Simulation summary

crystal  symmetry  case  method  remark  result  experiment
CuLuP2  P4/nmm  -  PBEsol  -  volume 15.5 Å³/atom  -
Zn3Sn  Pm-3m  -  WC  doubtful  mean Fermi velocity 13.10 10⁵ m/s  -
SrCu2GeSe4  I-42m  -  SevenNet-l3i5 (machine-learned potential)  -  elastic constant C44 11.65 GPa; Poisson's ratio (Hill average) 0.381; longitudinal speed of sound in a polycrystal 3.236 km/s; transverse speed of sound in a polycrystal 1.418 km/s; elastic Debye temperature 164.8 K  SrCu2GeSe4 (Ama2): Debye temperature 240 K (polycrystal, calorimetric, Cp/T against T^2)
C6H8Cl2N2Ni  P2/c  -  HSE06  -  electron effective mass 2.07 m_e  -
Al2NP  R3m  pressurized to 2 GPa  r²SCAN  -  change in volume -1.580 %  -
Cu2MgSiS4  I-42m  -  PET-OMat-S (machine-learned potential)  -  bulk modulus 76 GPa  -
Fe14AlSn  Cmmm  -2% biaxial strain in the (010) plane  PBEsol  -  volume 11.3 Å³/atom  -
In2Cu2AuNi3  Amm2  -  PBEsol  -  density of states within about 0.2 eV of the Fermi level 0.505 states/eV per atom  -